Crystal	Space group	System	Theory	Remark	Result	measured
CrBiO₄	C2/c, No. 15	-	HSE06 hybrid DFT	doubtful: it relaxed to a cell whose proportions differ from the given one's by over 8%	maximum atom-resolved spin moment 0.841 Bohr magnetons	-
Eu3Sn2Se2Te3	R3m	-	HSE06 hybrid DFT	-	maximum atom-resolved spin moment 6.947 Bohr magnetons	-
Ba₂FeSbO₆	Fm-3m, No. 225	-	r2SCAN-L	not the ground state	maximum atom-resolved spin moment 3.966 Bohr magnetons	-
wurtzite MnTe	P6₃mc, No. 186	-	r2SCAN+rVV10	not the ground state	maximum atom-resolved spin moment 4.628 Bohr magnetons	MnTe (NiAs type, P63/mmc): ordered moment 5 μB (for Mn)
GdGa₃O₆	R3, No. 146	under uniaxial strain of +2.4% in the [0001] direction, other dimensions fixed	DFT (PBEsol)	-	maximum atom-resolved spin moment 6.835 Bohr magnetons; strain-induced change in total energy 4.442 meV/atom; uniaxial stress σ (positive in tension) 5.440 GPa	-
Sr₂MnTeO₆	I4/m, No. 87	-	DFT (PBEsol)	not the ground state	maximum atom-resolved spin moment 4.074 Bohr magnetons	-
CaInVF6	P312	-0.75% uniaxial strain along [0001]	HSEsol	-	maximum atom-resolved spin moment 1.645 Bohr magnetons; strain-induced change in total energy 0.065 meV/atom; uniaxial stress σ (positive in tension) -0.149 GPa	-
AgCrO₂	Cmcm, No. 63	-	PBEsol+U	-	maximum atom-resolved spin moment 2.962 Bohr magnetons	-
AgCuF₆	R-3, No. 148	(11-20) biaxial strain, ε = -1.2%	DFT (PBEsol)	-	maximum atom-resolved spin moment 0.634 Bohr magnetons; strain-induced change in total energy 0.990 meV/atom; avg. in-plane stress (+ = tension) -0.996 GPa	-
GdVO₄	P4/nbm, No. 125	uniaxial [110] strain of -3%	MGGAC	-	maximum atom-resolved spin moment 6.788 Bohr magnetons	-
Mg₂NiO₃	Immm, No. 71	-	PBEsol+U	-	maximum atom-resolved spin moment 1.748 Bohr magnetons	-
ilmenite NiTiO₃	R-3, No. 148	uniaxial [0001] strain of -1.5%	r2SCAN+rVV10	not the ground state	maximum atom-resolved spin moment 1.649 Bohr magnetons; strain-induced change in total energy 1.604 meV/atom; uniaxial stress σ (positive in tension) -3.441 GPa	unstrained NiTiO3 (ilmenite, R-3): ordered moment 2.25 μB (for Ni)
MnPbO₃	R-3, No. 148	-	vdW-DF-cx	-	maximum atom-resolved spin moment 2.603 Bohr magnetons	-
MoTlOCl₄	C2, No. 5	+1.5% biaxial strain in (100), no Poisson relaxation	vdW-DF-C09	-	maximum atom-resolved spin moment 0.735 Bohr magnetons; strain-induced change in total energy 2.295 meV/atom; avg. in-plane stress (+ = tension) 1.078 GPa	-
CsOsF₆	R-3, No. 148	uniaxial [1-100] strain of -3%	DFT-LDA	-	maximum atom-resolved spin moment 1.907 Bohr magnetons; strain-induced change in total energy 2.719 meV/atom; uniaxial stress σ (positive in tension) -2.046 GPa	-
PtNi₃O₆	R3, No. 146	-	MVS	-	maximum atom-resolved spin moment 1.603 Bohr magnetons	-
Li3UO4	I4/mmm	+1% uniaxial strain along [100]	HSE06 hybrid DFT	-	maximum atom-resolved spin moment 1.075 Bohr magnetons	-
YTiBr2Cl4	P1	-	r2SCAN0	-	maximum atom-resolved spin moment 0.888 Bohr magnetons	-
ordered Cd₀.₅Hg₀.₅MnTe₂	P3m1, No. 156	fixed CdHgZn₂Te₄ cell	HSE06 hybrid DFT	-	maximum atom-resolved spin moment 4.653 Bohr magnetons	-
Mn₂RuC₆As₆	P-31m, No. 162	-	HSE06 hybrid DFT	-	maximum atom-resolved spin moment 4.548 Bohr magnetons	-
RbOsF₆	R-3, No. 148	-	HSE06 hybrid DFT	-	maximum atom-resolved spin moment 1.727 Bohr magnetons	-
Ba₂IrZnO₆	Fm-3m, No. 225	(001) biaxial strain, ε = +2%	r2SCAN meta-GGA	not the ground state	maximum atom-resolved spin moment 1.313 Bohr magnetons; strain-induced change in total energy 5.313 meV/atom; avg. in-plane stress (+ = tension) 3.063 GPa	-
ZnCrP₂O₇	P1, No. 1	-	PBEsol+SOC	-	maximum atom-resolved spin moment 3.633 Bohr magnetons; largest orbital moment magnitude on any atom 0.024 Bohr magnetons	-
LiLu2RuO6	P21/c	-	HISS	-	maximum atom-resolved spin moment 1.925 Bohr magnetons	-
HfVTi₂S₈	P3m1, No. 156	-	r2SCAN meta-GGA	-	maximum atom-resolved spin moment 1.223 Bohr magnetons	-
YRuO₃	Pnma, No. 62	+2.4% biaxial strain in (010), no Poisson relaxation	HSE06 hybrid DFT	-	maximum atom-resolved spin moment 0.709 Bohr magnetons; strain-induced change in total energy 19.94 meV/atom; avg. in-plane stress (+ = tension) 11.07 GPa	unstrained YRuO3 (Pnma): ordered moment 0.33 μB (for Ru, 1.7 K, neutron powder diffraction)
Fr₂MoOI₅	I4mm, No. 107	-	MN15-L	not the ground state	maximum atom-resolved spin moment 1.068 Bohr magnetons	-
AlCoF₆	R-3, No. 148	-	HSE06 hybrid DFT	-	maximum atom-resolved spin moment 3.357 Bohr magnetons	-
Cu₂NiSiO₄	P2/m, No. 10	uniaxial [001] strain of +0.8%	r2SCAN meta-GGA	-	maximum atom-resolved spin moment 1.635 Bohr magnetons; strain-induced change in total energy 0.579 meV/atom; uniaxial stress σ (positive in tension) 2.337 GPa	-
ordered FrMnBr₀.₅Cl₂.₅	Amm2, No. 38	uniaxial [100] strain of +2.4%	PBEsol+SOC	not the ground state	maximum atom-resolved spin moment 4.430 Bohr magnetons; largest orbital moment magnitude on any atom 0.003 Bohr magnetons	-
CeAgGe	P63mc	-	PBEsol+SOC	-	maximum atom-resolved spin moment 0.763 Bohr magnetons; largest orbital moment magnitude on any atom 0.623 Bohr magnetons	ordered moment 1.6 μB (for Ce, neutron powder diffraction)
Fr₂MnI₄Cl₂	I4/mmm, No. 139	-	HSE06 hybrid DFT	-	maximum atom-resolved spin moment 3.757 Bohr magnetons	-